- alpha-nickel(II) molybdate: DFT (PBEsol) atomic volume 11.9 A^3/atom
- Ba1 Pb2 (P-3m1): PBEsol+D3(BJ) enthalpy of formation -0.51 eV per atom
- In1 Mg2 Y3 (P-3m1): DFT (PBEsol) C33 121.6 GPa, C44 26.26 GPa, ν (Hill average) 0.258, longitudinal sound velocity v_l (polycrystalline) 4.489 km/s, polycrystalline transverse sound velocity 2.563 km/s, Debye temperature from elastic constants 286.7 K
- As1 Ga3 In2 P4 (Cm), +2% [100] uniaxial strain: MS-PBEl calculated smallest valence-to-conduction band gap at the same k-point 0.989 eV
- Br3 In1 K1 (R3): DFT (PBEsol) static ε_r 11.6
- Ta3MoC4 (R-3m): hybrid DFT (HSE06) atomic volume 10.8 A^3/atom
- In2 Ru1 Yb1 (Cmcm), same cell size and shape as YbNiIn2: DFT (PBEsol) calculated E_gap 0.00 eV
- S1 Sn1 U1 (P4/nmm): rVV10 enthalpy of formation -1.01 eV per atom
- Au1 Cu1 Sn1 (I4/mmm), +2.4% [100] uniaxial strain: DFT (r2SCAN) D(E) averaged from about 0.2 eV below to about 0.2 eV above E_F 0.289 states/eV per atom, ΔE vs. the undeformed cell 2.410 meV per atom, uniaxial normal stress (compression negative) 1.850 GPa
- Al1 O3 Si1 (P-31m), +1.5% biaxial strain in (0001), no Poisson relaxation: r2SCAN-L hole conductivity effective mass (directional harmonic mean) 0.904 m0, ΔE vs. the undeformed cell 6.108 meV per atom, half-trace of the in-plane stress tensor (compression negative) 6.761 GPa
- Ag6 Ge5 In2 Sn3 Sr4 (Fmm2): PET-MAD-S 1.6 (machine-learned potential) atomic volume 23.8 A^3/atom
- Mn1 Os1 Si2 (P21): DFT-LDA calculated E_gap 0.00 eV
- C1 Cl3 F3 Sn1 (C2/m): HSE06+D3 calculated smallest valence-to-conduction band gap at the same k-point 5.472 eV
- Ta7Mo (I4/mmm), +0.5% biaxial strain in the (001) plane: DFT-LDA D(E) averaged from about 0.2 eV below to about 0.2 eV above E_F 1.225 states/eV per atom
- WO3 (Pbcn), -2% biaxial strain in the (001) plane: DFT (PBEsol) atomic volume 13.5 A^3/atom; vs measured: unstrained WO3 (P21/c): volume 13.24 Å³/atom (diffraction)
- Hg3 S1 Te2 (P3m1): DFT (r2SCAN) wavenumber of the lowest-lying optical phonon at the Brillouin zone centre (negative if imaginary) 12.97 cm^-1
- Cu4Ga4Se7Te (P3m1): rev-vdW-DF2 density 5.456 g/cc, average nearest-neighbor distance ⟨d_NN⟩ 2.422 Å, lattice parameter a 3.947 Å, unit-cell parameter c 27.38 Å, ⟨d_NN⟩ (Cu site, 4-fold coordination) 2.348 Å
- Ga3N2As (R3), on the lattice of Ga3N2P: DFT (r2SCAN) average nearest-neighbor distance ⟨d_NN⟩ 2.023 Å, ⟨d_NN⟩ (As site, 4-fold coordination) 2.301 Å
- tetragonal InTe (I4/mcm): DFT (r2SCAN) lattice parameter a 8.599 Å, unit-cell parameter c 7.208 Å, density 6.041 g/cc, average nearest-neighbor distance ⟨d_NN⟩ 3.024 Å, shortest Te–neighbor distance in the first coordination shell 2.830 Å, longest Te–neighbour distance in the first coordination sphere 2.830 Å; vs measured: a = 8.437, c = 7.139 Å (TlSe type, tetragonal), density 6.29 g/cm³ (tetragonal)
- C2H7N3O2 (P-1), +2.4% equibiaxial strain in (010): HSE06+D3 atomic volume 8.0 A^3/atom; vs measured: unstrained C2H7N3O2 (P-1): volume 7.98 Å³/atom (293 K, diffraction)
- Cd1 Hg2 S2 Se1 (Cmc21): hybrid DFT (HSE06) lattice parameter a 12.74 Å, b 7.353 Å, unit-cell parameter c 6.929 Å, density 6.721 g/cc, average nearest-neighbor distance ⟨d_NN⟩ 2.576 Å
- Ru2Ge3 (R-3c), -0.5% biaxial strain in the (10-10) plane: hybrid DFT (HSE06) unit-cell parameter c 18.69 Å, density 8.387 g/cc, average nearest-neighbor distance ⟨d_NN⟩ 2.390 Å, shortest Ge–neighbor distance in the first coordination shell 2.389 Å, longest Ge–neighbour distance in the first coordination sphere 2.504 Å, strain component in the direction normal to (10-10) 0.462 %; vs measured: unstrained Ru2Ge3 (orthorhombic Ru2Ge3 type, Pbcn): density 9.23 g/cm³ (X-ray density)
- Cl6 O1 S1 Ti1 (P-1), -3% biaxial strain in (001), no Poisson relaxation: HSEsol calculated E_gap 3.52 eV
- Ag1 P1 Sb2 Se2 (I-4m2): DFT (PBEsol) (remark: doubtful: it relaxed to a cell whose proportions differ from the given one's by over 8%) D(E) averaged from about 0.2 eV below to about 0.2 eV above E_F 0.396 states/eV per atom